Computed values

clinohedrite (CaH<sub>2</sub>ZnSiO<sub>5</sub>) by PBE0 → calculated maximum gap around the Fermi energy 6.302 eV, calculated highest occupied to lowest unoccupied eigenvalue gap 6.302 eV
rhombohedral IGZO (R3m), substitutional Fe impurity at the Ga site, substitution level 1/7 by r²SCAN → calculated maximum gap around the Fermi energy 1.340 eV, calculated highest occupied to lowest unoccupied eigenvalue gap 1.340 eV; vs experiment: undoped InGaZnO4 (R-3m): band gap = 3.27 eV (powder, optical gap)
monoclinic In<sub>3</sub>Ga<sub>3</sub>AlSb<sub>7</sub> (Cm), neutral antisite In on the Ga sublattice (site 2 of 3), 42-atom host supercell by r2SCANh → calculated maximum gap around the Fermi energy 0.429 eV, calculated highest occupied to lowest unoccupied eigenvalue gap 0.429 eV
orthorhombic Pb<sub>7</sub>S<sub>5</sub>SeTe (Imm2), neutral Pb vacancy defect (site 2 of 7), 28-atom host supercell by HSE06 → calculated maximum gap around the Fermi energy 0.928 eV, calculated highest occupied to lowest unoccupied eigenvalue gap 0.000 eV
zinc-blende Si<sub>0.5</sub>Ge<sub>0.5</sub> by GFN1-xTB (tight binding) → calculated maximum gap around the Fermi energy 0.330 eV, calculated highest occupied to lowest unoccupied eigenvalue gap 0.330 eV; vs experiment: Si0.5Ge0.5 (alloy, amorphous): optical gap = 1.43 eV (film, hydrogenated a-Si,Ge:H, about 50 at.% Ge, magnetron sputtered, Tauc plot)
hexagonal CsLaTe<sub>2</sub> (P6<sub>3</sub>/mmc), neutral Cs vacancy defect, 32-atom host supercell by r²SCAN → calculated maximum gap around the Fermi energy 2.078 eV, calculated highest occupied to lowest unoccupied eigenvalue gap 0.000 eV
CaGeO3 wollastonite (P-1) by r2SCAN+rVV10 → calculated maximum gap around the Fermi energy 4.234 eV, calculated highest occupied to lowest unoccupied eigenvalue gap 4.234 eV
triclinic InGa<sub>5</sub>P<sub>3</sub>Sb<sub>3</sub> (P1) by HSE06 → calculated maximum gap around the Fermi energy 0.359 eV, calculated highest occupied to lowest unoccupied eigenvalue gap 0.359 eV
2H-tungsten disulfide (P6<sub>3</sub>/mmc), substitutional Ru impurity at the W site, substitution level 1/8 by HSE06+D3(BJ) → calculated maximum gap around the Fermi energy 0.238 eV, calculated highest occupied to lowest unoccupied eigenvalue gap 0.238 eV, net spin magnetization integrated over the cell 2 Bohr magnetons, maximum spin magnetic moment on a single atom 0.839 Bohr magnetons; vs experiment: undoped WS2 (layer-type, P63/mmc): band gap = 1.35 eV
rhombohedral Sr<sub>4</sub>Te<sub>3</sub> (R-3m), neutral Te interstitial, 28-atom host supercell by HSE06 → calculated maximum gap around the Fermi energy 1.026 eV, calculated highest occupied to lowest unoccupied eigenvalue gap 0.202 eV, net spin magnetization integrated over the cell 0.000 Bohr magnetons, maximum spin magnetic moment on a single atom 0.001 Bohr magnetons
monoclinic Ba<sub>2</sub>SrCaTe<sub>4</sub> (P2/m), substitutional Bi impurity at the Te site (next to 3 Ba, 2 Ca and 1 Sr), substitution level 1/16 by AM05 → calculated maximum gap around the Fermi energy 0.979 eV, calculated highest occupied to lowest unoccupied eigenvalue gap 0.000 eV
24R-silicon carbide, substitutional F impurity at the C site (site 1 of 8), dopant: F, 4.17% by GGA-PBEsol → calculated maximum gap around the Fermi energy 0.441 eV, calculated highest occupied to lowest unoccupied eigenvalue gap 0.000 eV; vs experiment: undoped SiC (24R, R3m): band gap = 2.73 eV
monoclinic Ba<sub>2</sub>BiTaO<sub>6</sub>, substitutional Ni impurity at the Bi site, substitution level 1/4 by HISS (remark: doubtful: the moment doesn't fit the electron count, so bands are partly filled on this k-mesh) → calculated maximum gap around the Fermi energy 3.735 eV, calculated highest occupied to lowest unoccupied eigenvalue gap 0.000 eV, net spin magnetization integrated over the cell 2 Bohr magnetons, maximum spin magnetic moment on a single atom 1.806 Bohr magnetons; vs experiment: Ba2BiTaO6 (R-3): band gap = 3.2 eV (film, 40 nm, optical absorption)
hexagonal perovskite Ba<sub>5</sub>Nb<sub>4</sub>O<sub>15</sub>, substitutional Sc impurity at the Nb site (3-fold site), substitution level 1/4 by HSE06 → calculated maximum gap around the Fermi energy 1.520 eV, calculated highest occupied to lowest unoccupied eigenvalue gap 0.910 eV, net spin magnetization integrated over the cell 2 Bohr magnetons, maximum spin magnetic moment on a single atom 0.644 Bohr magnetons; vs experiment: undoped Ba5Nb4O15 (layered perovskite, P-3m1): band gap = 3.85 eV
monoclinic ordered Ga<sub>0.125</sub>Al<sub>0.875</sub>Sb (Cm) by GGA-PBEsol (remark: doubtful: it relaxed to a cell whose proportions differ from the given one's by over 8%) → calculated maximum gap around the Fermi energy 0.986 eV, calculated highest occupied to lowest unoccupied eigenvalue gap 0.986 eV
cubic platinum pernitride (Pa-3) by HSE06 → calculated maximum gap around the Fermi energy 2.412 eV, calculated highest occupied to lowest unoccupied eigenvalue gap 2.412 eV